r2SCAN meta-GGA run on YScSi (I4/mmm) finished: density of states within about 0.2 eV of the Fermi level = 1.086 states/eV per atom
DFT (PBEsol) run on In3GaTe2Se2 (F222), +1% uniaxial strain along [001] finished: volume = 27.6 Å³/atom
DFT-LDA run on Sr2PbSnO6 (P4/mmm), under 4 GPa pressure finished: volume = 13.5 Å³/atom
GLLB-SC run on ordered Mg0.125Zn0.875S (P3m1) finished: theoretical band gap = 3.74 eV
DFT (PBE) run on CdZn3S2Te2 (P-4m2), -1.6% isotropic strain within the (001) plane finished: theoretical band gap = 0.70 eV
PET-OMat-S (machine-learned potential) run on Zr3Ge2SiN8 (Pm) finished: volume = 14.6 Å³/atom
PBE+U run on BaFePO5 (C2) finished: volume = 15.4 Å³/atom
RPBE run on Mg3Cd (Pm-3m) finished: lowest optical phonon at the zone centre (negative if imaginary) = 137.2 cm⁻¹
DFT (PBE) run on Pd (I4/mmm) finished: volume = 15.6 Å³/atom [expt.: Pd (Fm-3m): volume 14.71 Å³/atom (diffraction)]
PW91 run on antifluorite Ir2P finished: theoretical band gap = 0.00 eV
DFT (PBEsol) run on ordered ZrS0.5Se1.5 (C2) finished: mean distance from the Zr site to its 4 nearest neighbours = 2.496 Å
PET-MAD-S 1.6 (machine-learned potential) run on BaSrZrSnO6 (F-43m) finished: volume = 14.2 Å³/atom
r2SCAN meta-GGA run on ZnIn2TiN4 (P-6m2) finished: theoretical smallest direct gap = 0.811 eV
DFT (PBE) run on PbSnSTe (P4/mmm) finished: volume = 30.4 Å³/atom
DFT (PBEsol) run on CuPd5P2As2 (Fmm2), +1.2% isotropic strain within the (010) plane finished: longest distance from Cu to its first shell of neighbours = 2.876 Å, strain normal to the (010) plane = -1.485 %
PBE0@PBE run on ordered In1.5Ga0.5O3 (R3) finished: theoretical band gap = 3.64 eV